| formula | symmetry | case | measured | functional | result |
|---|---|---|---|---|---|
| SrAl2SnO6 | No. 121 | - | - | SCAN | direction-averaged hole mass mh (harmonic mean) 1.247 m_e |
| InN | - | at 1.5 GPa | InN (P63mc) at ambient pressure: volume = 15.39 Å³/atom (diffraction) | PET-MAD-S 1.6 (machine-learned potential) | V/N 15 Å³ per atom |